orthorhombic Pb2Se3Sn in Immm, (100) surface plane, slab thickness = 6.4 Å by PBEsol (remark: doubtful) → WF 4.36 eV
SrVN2 in P21/c, (010) surface, 7.3 Å film by PBEsol → WF 2.97 eV
rhombohedral ordered AlP0.5Sb0.5 in R3m, (11-20) surface plane, slab thickness = 6.2 Å by WC → WF 5.01 eV
orthorhombic IrSi, (001) surface plane, slab thickness = 9.5 Å by revPBE → WF 4.66 eV; vs experiment: IrSi (Pnma): work function 5.08 eV (photoemission in UHV)
CuTh2, (101)-oriented slab, thickness ≈ 9 Å, Ag substituted for the outermost Cu by LDA → WF 3.67 eV
hexagonal MoRu3 in P63/mmc, (0001) surface plane, slab thickness = 12.9 Å by PBEsol → WF 4.81 eV
Nb4CNS2 in P-3m1, (11-20) surface, 8.3 Å film by PBE → WF 3.96 eV
hexagonal Pb2W in P6222, (0001) surface plane, slab thickness = 12.6 Å by PBEsol → WF 4.20 eV
orthorhombic AgCa in Cmcm, (100) surface plane, slab thickness = 6.1 Å by vdW-DF-C09 → WF 2.54 eV
monoclinic ordered Sb2Se1.5Te1.5 in C2/m, (010) surface plane, slab thickness = 6.2 Å by rSCAN → WF 4.89 eV
rhombohedral N2SiZn in R-3m, (11-20) surface plane, slab thickness = 4.2 Å by PBEsol → WF 4.51 eV
MoSSe, Cl substituting for Se in a sheet, 25% Cl by HSE06 (remark: doubtful) → WF 4.11 eV
monoclinic SeTe11 in C2, (001) surface plane, slab thickness = 17.7 Å by r²SCAN → WF 4.84 eV
O2V(R), (100) surface plane, slab thickness = 4.5 Å by PBEsol → WF 5.43 eV; vs experiment: VO2 (P21/c): work function 4.81 eV
cubic BiIn in F-43m, (110) surface plane, slab thickness = 7.1 Å by PBEsol → WF 4.27 eV
NbO4W, (100)-oriented slab, ~11 Å thick ({110} of the parent tetragonal lattice) by PBE → WF 4.52 eV
tetragonal CoCu2 in I4/mmm, (110) surface plane, slab thickness = 6.9 Å by PBEsol → WF 4.70 eV
monoclinic GeSSe in P2/m, free-standing 2D crystal, 3-layer-thick film by PBE+D3 → WF 5.51 eV
beta-Sn, (100) surface plane, slab thickness = 8.9 Å by PBE → WF 4.11 eV; vs experiment: work function 4.4 eV ((100) face)
orthorhombic MoSi6W2 in Fmmm, (110) surface plane, slab thickness = 7.8 Å by PBE → WF 4.65 eV
rutile O2W in P42/mnm, (100) surface plane, slab thickness = 12.4 Å by PBEsol → WF 5.97 eV; vs experiment: O2W (P21/c): work function 4.95 eV
monoclinic AlNi in C2/m, (100) surface plane, slab thickness = 21.4 Å by PBEsol → WF 4.55 eV; vs experiment: AlNi (CsCl structure (B2), Pm-3m): work function 4.81 eV ((110) face, photoemission low-energy cutoff)
trigonal IPTi in P3m1, free-standing 2D crystal, 3-layer-thick film by r²SCAN (remark: doubtful) → WF 3.70 eV
LaAuGe in P63mc, (11-20) surface, 9.0 Å film by PBEsol → WF 3.50 eV